Simulation summary

According to PBEsol, Zr6C3O2 (No. 12) has a compression modulus of 198 GPa.
According to r2SCAN+rVV10, Sr3Cu11 (No. 71) has an E_f of 0.00 eV per atom.
At the r2SCAN level, TbPt2Sn (P63/mmc) shows a compression modulus of 142 GPa.
At the RPBE level, the (001) facet of NaZnAs (No. 129) shows a RPBE-calculated hydrogen adsorption energy ΔE_H* of 1.44 eV.
At the HSEsol level, Rb16K7CrRh8Cl48 (No. 1) (remark: the magnetic order is undecided) shows a net magnetization of 0.04 Bohr magnetons per atom.
According to r2SCAN, the (331) surface of ScNi4Zn (F-43m) (no spin) has a surface formation energy of 2.20 J m-2.
At the r2SCAN+rVV10 level, ZnAs2 (P-3m1) shows a density of 6.41 g/cm^3, an energy relative to competing phases of 302 meV per atom, an E_coh of 2.50 eV per atom and a DOS at EF of 0.35 per eV per atom. In the lab, ZnAs2 (monoclinic, P21/c) shows a density of 4.94 g/cm³.
According to r2SCAN+rVV10, PdSnSe2 (C2/m) has a shear modulus G of 17 GPa and a Young's modulus of 45 GPa.
According to r2SCAN+rVV10, Ga3Ru(NO2)4(NO3)16 (No. 5) has a volume of 12.1 Å³/atom.
According to r2SCAN+rVV10, Na2WTe4O12 (No. 15) has a compression modulus of 49 GPa.
At the r2SCAN level, Zr2ON2 (No. 12) shows a calculated band gap Eg of 2.15 eV.
According to HSE06, La2Sn2O7 (Fd-3m) has a calculated band gap Eg of 4.40 eV. Experiment gives La2Sn2O7 (Fd-3m) a band gap of 4.5 eV (pyrochlore).
At the r2SCAN+rVV10 level, the (10-13) facet of alpha-platinum(IV) oxide (No. 186) (remark: may be polar) shows a surface formation energy of 1.73 J m-2.
According to r2SCAN+U, LiMnAsO4 (Pnma) has a volume of 11.6 Å³/atom.
At the r2SCANh level, Ti7Sn16SiO32 (No. 23) shows a calculated band gap Eg of 1.89 eV.
According to r2SCAN, ZnAl2GeN4 (No. 31) has a shear modulus G of 117 GPa and a Young's modulus of 294 GPa.
At the HSE06 level, InSb3F18 (No. 165) shows a calculated band gap Eg of 6.16 eV.
At the band alignment (HSE06, as a correction to r2SCAN) level, the (10-14) facet of ScGa(BO3)2 (No. 148) shows a CBO with respect to cubic SiC (HSE06) of 2.11 eV, a HSE06 hole injection barrier from cubic SiC of 2.17 eV and a HSE06 limiting barrier height for carriers from cubic SiC at the most stable facet of 2.11 eV.
According to r2SCAN, LaCuSe2 (No. 156) has a net magnetization of 0.00 Bohr magnetons per atom.
According to r2SCAN, K2CrO3 (Cmc21) has a calculated band gap Eg of 1.07 eV.
According to r2SCAN+U, Mg7CrMo16O32 (No. 23) (remark: the magnetic order is undecided) has a net magnetization of 0.00 Bohr magnetons per atom.
At the rev-vdW-DF2 level, HgP (No. 12) shows an E_f of 0.13 eV per atom.
According to r2SCAN, the (210) facet of LaIr2Al9 (No. 141) has a surface formation energy of 1.24 J m-2.
According to r2SCAN, CeCu4Ga (Cmmm) has a maximum on-site magnetic moment of 0.87 Bohr magnetons, a saturation magnetisation μ_0M_s of 0.00 T, a modulus of the electron spin polarization P(EF) of 0.00 % and an E(lowest non-FM order) − E(FM) of -10 meV per magnetic atom.
At the r2SCAN level, the (100) facet of NaCuTe2 (No. 14) shows a surface formation energy of 0.22 J m-2.
At the r2SCAN+D4 level, HfOS (hafnium oxysulfide) (No. 198) shows a density of 8.26 g/cm^3 and an energy relative to competing phases of -14 meV per atom.
At the r2SCAN level, Na3InS3 (C2/c) shows a compression modulus of 28 GPa.
According to r2SCAN, LaTaN3 (No. 74) has an E_f of -1.30 eV per atom.
At the r2SCAN+rVV10 level, MnSi8As7S8 (No. 1) shows a density of 3.27 g/cm^3, an energy relative to competing phases of 177 meV per atom and an E_coh of 3.96 eV per atom.
At the r2SCAN level, P4O6 (tetraphosphorus hexaoxide) (No. 227) (ISPIN = 1) shows a volume of 18.6 Å³/atom. Experiment gives P4O6 (P21/m) a volume of 16.60 Å³/atom (diffraction).
At the r2SCAN level, Co2RuSn (No. 225) shows a shear modulus G of 67 GPa and a Young's modulus of 180 GPa.
At the r2SCAN level, interstitial H in Ti2InN (P63/mmc) shows a binding energy of a single interstitial H atom of -0.32 eV, a relaxation volume Ω_rel of an interstitial hydrogen atom of 2.4 Å³ and a change in total magnetic moment of the cell on adding one H atom of 0.00 Bohr magnetons.